Simulation summary

CaLaAsS [R3m, #160] | HISS | calculated bandgap energy 1.45 eV
SrHgSi [P63/mmc], +2.4% uniaxial strain along [0001], other dimensions held | mBJ | calculated bandgap energy 0.00 eV
Lu3Al [Pm-3m, #221] | HSE12s | calculated bandgap energy 0.00 eV
Cd3SeTe2 [P-4m2, #115] | r2SCANh | calculated bandgap energy 1.46 eV
monoclinic SiAs [C2/m], at 1.5 GPa | DD-PBE0 | calculated bandgap energy 1.14 eV; vs experiment: SiAs (C2/m) at ambient pressure: band gap 1.45 eV (powder, diffuse reflectance)
Hg3ZnS2Te2 [Pmm2] | PBEsol+D3 | calculated bandgap energy 0.00 eV
In2GaP2As [Cm] | MS2 | calculated bandgap energy 0.77 eV
Ta2NbV2N5 [P3m1, #156] | DFT (PBEsol) | calculated bandgap energy 0.00 eV
ScGa2AlN4 [P3m1] | HSE06 hybrid DFT | calculated bandgap energy 3.71 eV
Be2CdZn2S5 [R3m], at 8 GPa | HSE06 hybrid DFT | calculated bandgap energy 3.17 eV
Sc2Zn3Ge [R-3m, #166] | OFR2 | calculated bandgap energy 0.00 eV
SnPS3 [R-3, #148], -3% uniaxial strain along [11-20] | rVV10 | calculated bandgap energy 1.38 eV
Li2Ba2ZrS5 [C2/m, #12], +1% biaxial strain in the (001) plane | DSH | calculated bandgap energy 2.51 eV
VMoS2Se2 [P-6m2] | HSE06 hybrid DFT | calculated bandgap energy 0.00 eV
Ga3AlPAs3 [Amm2, #38] | HSE06 hybrid DFT | calculated bandgap energy 1.73 eV
CuC2N2S2 [P-1, #2] | DFT (PBEsol) (remark: not the ground state) | calculated bandgap energy 0.45 eV; vs experiment: band gap 1.3 eV (triclinic chain structure, powder, diffuse reflectance)